Calculated properties

[HSE06] MnFe₂Co₃ (Cmmm): calculated E_gap = 0.0 eV
[HSE06] C14 Laves phase ScTc₂ (P6₃/mmc), (101̄0) surface plane, film thickness 9.0 Å: calculated E_gap = 0.0 eV; vs measured: bulk ScTc2 (P63/mmc): band gap = 0 eV (a metal, no gap)
[PBEsol] HfZr₅In₄ (P4/mmm): calculated E_gap = 0.0 eV
[r2SCAN] AgAs2 (P21/c), (001) surface, 11.5 Å film: calculated E_gap = 0.0 eV
[HSE06] ScFeSi (P4/nmm), (100) surface plane, film thickness 5.8 Å: calculated E_gap = 0.0 eV
[HSE06] CsCl-type SmRh, (110) surface plane, film thickness 4.8 Å: calculated E_gap = 0.0 eV
[PBEsol] Ti₅Rh₄Pt (P4/mmm): calculated E_gap = 0.0 eV
[TM] trihafnium tetranitride (C2/m): calculated E_gap = 1.1 eV; vs measured: Hf3N4 (cubic Th3P4 type, I-43d): band gap = 1.8 eV (nearly direct; spectroscopy combined with theory, soft X-ray spectroscopy)